DFT results

| crystal | symmetry | functional | result | experiment |
|---|---|---|---|---|
| CaGeO3 perovskite | Pnma | HSE06 | theoretical Eg^dir 3.98 eV; calculated density 5.17 g/cm3; energy relative to the most stable decomposition products 95 meV/atom | density 5.17 g/cm³ (perovskite) |
| tetradymite-type Bi2Te2Se | R-3m, #166 | HSE06 | theoretical Eg^dir 0.56 eV | band gap 0.3 eV |
| PbAl2Br8 | C2/m, #12 | HSE06 | theoretical Eg^dir 4.72 eV | - |
| lithium aluminum selenide (LiAlSe2) | Pna21, #33 | HSE06 | theoretical Eg^dir 4.18 eV | band gap 3.6 eV (powder, optical band gap) |
| HfSeS | P3m1, #156 | HSE06 | theoretical Eg^dir 2.46 eV | - |
| Cu2InGaS4 | I-42m, #121 | r2SCANh | theoretical Eg^dir 1.30 eV; theoretical Eg (with SOC) 1.28 eV; calculated density 4.61 g/cm3; energy relative to the most stable decomposition products 3 meV/atom | - |
| BaCdAsF | P4/nmm, #129 | HSE06 | theoretical Eg^dir 1.66 eV; calculated density 6.05 g/cm3; energy relative to the most stable decomposition products -5 meV/atom | - |
| AsPO5 | P212121 | HSE06 | theoretical Eg^dir 4.50 eV; calculated density 3.91 g/cm3; energy relative to the most stable decomposition products -64 meV/atom | - |
| CaIrF6 | R-3 | HSE06 | theoretical Eg^dir 2.20 eV | - |
| HgCd2Te3 | Cmc21, #36 | r2SCAN | theoretical Eg^dir 0.64 eV | - |